First-principles data

hybrid DFT (HSE06) predicts that Ga substituting for Sn (site 1 of 4) in Pb4Sn4S7Se (Pm) (1 in 8) (remark: doubtful: this method may have relaxed the cell to another structure than the given one) has a computed largest gap near EF of 0.268 eV.
hybrid DFT (HSE06) gives α-copper indium diselenide a computed largest gap near EF of 0.776 eV and a computed gap between the highest occupied and lowest unoccupied levels of 0.776 eV. Experiment gives it a band gap of 1.04 eV (298 K).
hybrid DFT (HSE06) predicts that baddeleyite-type TaNO has a computed largest gap near EF of 3.170 eV and a computed gap between the highest occupied and lowest unoccupied levels of 3.170 eV. Experimentally, TaNO (P21/c) has a band gap of 2.4 eV.
rVV10 gives tin oxide (Sn5O6) (P21/c, no. 14) a computed largest gap near EF of 1.801 eV and a computed gap between the highest occupied and lowest unoccupied levels of 1.801 eV.
r2SCAN+D3(BJ) gives neutral antisite B on the Be sublattice (site 1 of 2) in Be2H4BNO3F2 (R3, no. 146) (supercell size: 52 atoms) a computed largest gap near EF of 6.757 eV and a computed gap between the highest occupied and lowest unoccupied levels of 0.000 eV. Measurements on undoped Be2H4BNO3F2 (R32) find an optical gap of 8.12 eV (UV absorption edge).
hybrid DFT (HSE06) predicts that a Cd dopant on a Zn site in zinc metagermanate (ZnGeO3) (Pnma, no. 62) (1-in-8 replacement) has a computed largest gap near EF of 3.770 eV and a computed gap between the highest occupied and lowest unoccupied levels of 3.770 eV.
hybrid DFT (HSE06) predicts that lithium indium tungstate (LiInW2O8) (C2/c, no. 15) has a computed largest gap near EF of 4.619 eV and a computed gap between the highest occupied and lowest unoccupied levels of 4.619 eV.
HISS predicts that Ga2Al2NP3 (P3m1, no. 156) has a computed largest gap near EF of 1.427 eV and a computed gap between the highest occupied and lowest unoccupied levels of 1.427 eV.
hybrid DFT (HSE06) predicts that a H dopant on an O site (next to 2 Mo and 2 Ni) in nickel molybdenum oxide (Ni2Mo3O8) (P63mc, no. 186) (1-in-16 replacement) (remark: doubtful: the cells may differ in a second way, such as a distortion that only some of them made, so their differences needn't come from the stated change) has a computed largest gap near EF of 0.720 eV, a computed gap between the highest occupied and lowest unoccupied levels of 0.720 eV and a largest local magnetic moment (spin contribution) of 1.722 Bohr magnetons. In experiments on undoped Ni2Mo3O8 (polar hexagonal A2Mo3O8 (kamiokite type), P63mc), the band gap is 1.7 eV (single crystal, optical transmittance).
DFT-PBEsol predicts that a Ga dopant on an Al site in Al2AsSb (I-42d, no. 122) (doped with 12.5% gallium) has a computed largest gap near EF of 1.093 eV and a computed gap between the highest occupied and lowest unoccupied levels of 1.093 eV.
evGW0@r2SCAN predicts that I substituting for Cl (2-fold site) in WCl3Br (C2/m) (16.7% I) (remark: doubtful) has a computed largest gap near EF of 1.309 eV.
hybrid DFT (HSE06) gives neutral interstitial H in In7P6As (C2, no. 5) (supercell size: 28 atoms) a computed largest gap near EF of 1.158 eV and a computed gap between the highest occupied and lowest unoccupied levels of 0.000 eV.
HISS predicts that a Pb dopant on a Ge site in Sc2GeTe4 (C2/m, no. 12) (1-in-5 replacement) has a computed largest gap near EF of 1.158 eV and a computed gap between the highest occupied and lowest unoccupied levels of 1.158 eV.
r2SCAN+D4 predicts that an Al dopant on a Mg site in Cs2SrMgBi2 intermetallic (P-4m2, no. 115) (1-in-4 replacement) has a computed largest gap near EF of 0.663 eV and a computed gap between the highest occupied and lowest unoccupied levels of 0.000 eV.
BEEF-vdW predicts that neutral interstitial Ca in CaMg2PAs (P3m1, no. 156) (supercell size: 30 atoms) (remark: doubtful: the moment doesn't fit the electron count, so bands are partly filled on this k-mesh) has a computed largest gap near EF of 1.185 eV and a computed gap between the highest occupied and lowest unoccupied levels of 0.000 eV.
HSE12s gives Ca2SnO4 (Pbam) a computed largest gap near EF of 4.907 eV and a computed gap between the highest occupied and lowest unoccupied levels of 4.907 eV. As measured, it has a band gap of 5.05 eV.
rev-vdW-DF2 predicts that a neutral H interstitial in TaS2H (R3m) (28-atom cell) has a computed largest gap near EF of 1.559 eV and a computed gap between the highest occupied and lowest unoccupied levels of 0.000 eV.
DFT (LDA) predicts that a N dopant on an O site (site 1 of 4) in cadmium tin oxide (CdSn3O4) (P21/m, no. 11) (1-in-16 replacement) has a computed largest gap near EF of 0.257 eV and a computed gap between the highest occupied and lowest unoccupied levels of 0.000 eV.
HSE06+D3(BJ) predicts that a Na dopant on a Se site in β-gallium selenide (1-in-16 replacement) (remark: doubtful) has a computed largest gap near EF of 0.540 eV, a total spin moment per cell of 0.500 Bohr magnetons and a largest local magnetic moment (spin contribution) of 0.051 Bohr magnetons. In experiments on undoped GaSe (P63/mmc), the band gap is 1.94 eV (photoconductivity onset).
mBEEF gives Sn substituting for In in LiCd2InTe4 (I-42m) (1 in 4) (remark: doubtful: the moment doesn't fit the electron count, so bands are partly filled on this k-mesh) a computed largest gap near EF of 0.711 eV and a computed gap between the highest occupied and lowest unoccupied levels of 0.000 eV.
hybrid DFT (HSE06) predicts that GaAl6P4As3 (Imm2, no. 44) has a computed largest gap near EF of 1.829 eV and a computed gap between the highest occupied and lowest unoccupied levels of 1.829 eV.
DD-r2SCANH predicts that a Mn dopant on a Cd site (site 1 of 2) in magnesium cadmium telluride (MgCd3Te4) (Pmm2, no. 25) (1-in-12 replacement) has a computed largest gap near EF of 2.346 eV, a computed gap between the highest occupied and lowest unoccupied levels of 2.346 eV, a total spin moment per cell of 5 Bohr magnetons and a largest local magnetic moment (spin contribution) of 4.608 Bohr magnetons.
DD-RSH-CAM gives RaThN2 (P63/mmc) a computed largest gap near EF of 1.318 eV and a computed gap between the highest occupied and lowest unoccupied levels of 1.318 eV.
WC predicts that a Ga dopant on a Zn site (4-fold site) in lanthanum zinc nitride (LaZn3N3) (P63/mmc, no. 194) (1-in-18 replacement) has a computed largest gap near EF of 0.674 eV and a computed gap between the highest occupied and lowest unoccupied levels of 0.000 eV.
hybrid DFT (HSE06) predicts that neutral antisite Sb on the As sublattice (site 3 of 4) in Ga2AlAs2Sb (Pm, no. 6) (supercell size: 24 atoms) has a computed largest gap near EF of 1.021 eV and a computed gap between the highest occupied and lowest unoccupied levels of 1.021 eV.
hybrid DFT (HSE06) predicts that a Cl dopant on a Si site in SiN2 (Pa-3, no. 205) (1-in-16 replacement) has a computed largest gap near EF of 2.856 eV, a computed gap between the highest occupied and lowest unoccupied levels of 1.060 eV, a total spin moment per cell of 1 Bohr magnetons and a largest local magnetic moment (spin contribution) of 0.264 Bohr magnetons.
evGW@r2SCAN gives K4Ta3BiO12 (Im-3m) a computed largest gap near EF of 2.735 eV and a computed gap between the highest occupied and lowest unoccupied levels of 2.735 eV.
hybrid DFT (HSE06) predicts that potassium cobalt vanadium oxide (K2CoV2O7) (P-421m, no. 113) has a computed largest gap near EF of 3.782 eV, a computed gap between the highest occupied and lowest unoccupied levels of 3.782 eV and a largest local magnetic moment (spin contribution) of 2.609 Bohr magnetons.
r2SCANh gives α-AgGaO2 (R-3m) a computed largest gap near EF of 1.839 eV and a computed gap between the highest occupied and lowest unoccupied levels of 1.839 eV. Experimentally, AgGaO2 (R-3m) has a band gap of 2.38 eV (α, delafossite).
optB86b-vdW gives a neutral Sb vacancy in Ga5As3Sb2 (I-4m2, no. 119) (supercell size: 30 atoms) a computed largest gap near EF of 0.225 eV and a computed gap between the highest occupied and lowest unoccupied levels of 0.000 eV. In the lab, GaAs0.6Sb0.4 (alloy, F-43m) shows a band gap of 0.95 eV (298 K, E0 transition; flash-evaporated films and bulk samples, optical measurement).
hybrid DFT (HSE06) predicts that a vanadium dopant on a Cu site in chalcopyrite copper gallium telluride (1-in-10 replacement) (remark: doubtful) has a computed largest gap near EF of 0.603 eV. As measured, undoped CuGaTe2 (I-42d) has a band gap of 1.2 eV.
hybrid DFT (HSE06) gives LuTaO4 (P21/c) a computed largest gap near EF of 5.440 eV and a computed gap between the highest occupied and lowest unoccupied levels of 5.440 eV.